{"compound": "MnNi2Pd2Cu3", "space_group": "P4mm", "system": "1/1 superlattice", "method": "PET-OMat-S (machine-learned potential)", "volume per atom [Å3/atom]": 12.6}
{"compound": "AgAuAl2S4", "space_group": "P3m1", "system": "2/2 superlattice", "method": "DFT-PBEsol", "remark": "doubtful", "directional harmonic mean hole mass ⟨1/mh*⟩⁻¹ [m_0]": 0.941}
{"compound": "Ge2HfZrO6", "space_group": "Pm", "system": "1/1 superlattice", "method": "DFT (r2SCAN)", "volume per atom [Å3/atom]": 14.1}
{"compound": "rock-salt PbSe", "space_group": "Fm-3m", "method": "r2SCANh", "theoretical energy band gap [eV]": 1.02, "measured": "band gap 0.26 eV (295 K, optical absorption edge)"}